[DFT (PBEsol)] rock-salt thorium monocarbide: elastic constant C44 = 78.38 GPa, Poisson's ratio (Hill average) = 0.272, longitudinal speed of sound in a polycrystal = 4.727 km/s, transverse speed of sound in a polycrystal = 2.644 km/s, elastic Debye temperature = 330.7 K [experiment: Debye temperature 262 K (calorimetric, heat capacity)]